- BaSiF6 (R-3m): r2SCAN electronic permittivity by r2SCAN 2.16
- AgBrF$_{5}$ (P4/m): r2SCAN+rVV10 largest atomic moment 0.36 μB, magnetisation 0.00 T, lead of parallel spins over the best other order -27 meV per magnetic atom
- BeMgC$_{4}$ (P4$_{2}$/nnm): r2SCAN density 1.66 g/cm³, energy above competing phases 439 meV/atom, cohesive energy 5.63 eV/atom
- SrGaGe (P63mc): r2SCAN bulk modulus 51 GPa
- BiBaLi (P6$_{3}$/mmc): r2SCAN+rVV10 formation energy -1.03 eV per atom
- LiBaAgS2 (P42/mmc): r2SCAN density 4.85 g/cm³, energy above competing phases 38 meV/atom, cohesive energy 3.92 eV/atom
- LaCs$_{3}$I$_{6}$ (P4$_{2}$/m): r2SCAN+rVV10 shear modulus 7 GPa, Young's modulus 17 GPa
- VCoCs$_{2}$F$_{6}$ (Pmma): r2SCAN+U largest atomic moment 2.63 μB, magnetisation 0.00 T, lead of parallel spins over the best other order -76 meV per magnetic atom
- AuThAs$_{2}$ (I4/mmm): r2SCAN density 11.10 g/cm³, energy above competing phases 65 meV/atom, cohesive energy 4.64 eV/atom, states at Fermi level 0.23 per eV per atom
- IrSbP (P21/c): HSE06 calculated least direct gap 1.48 eV
- RhPdSe$_{2}$I$_{2}$ (C2/m): r2SCAN with spin-orbit coupling spin splitting at the valence edge in r2SCAN 0.000 meV, Rashba coefficient of the valence edge in r2SCAN 0.00 eV Å, spin splitting at the conduction edge in r2SCAN 0.000 meV, Rashba coefficient of the conduction edge in r2SCAN 0.00 eV Å, valley splitting of the valence edge in r2SCAN 0.000 meV
- CuNa$_{2}$P (P6$_{3}$/mmc): HSE06 volume 18.5 Å³ per atom [lab value: CuNa2P (Cmcm): volume = 20.05 Å³/atom (diffraction)]
- Bi$_{4}$Pd$_{3}$Nd$_{3}$ (I$\bar{4}$3d): r2SCAN bulk modulus 73 GPa
- Ba$_{2}$CaB$_{2}$O$_{6}$ (C2/m): r2SCAN density 4.72 g/cm³, energy above competing phases -39 meV/atom, cohesive energy 6.34 eV/atom
- ZrCuCsSe$_{3}$ (Cmcm): r2SCAN+rVV10 density 5.51 g/cm³, energy above competing phases -89 meV/atom, cohesive energy 4.52 eV/atom
- alpha-ZrNBr: r2SCAN+D3 formation energy -1.89 eV per atom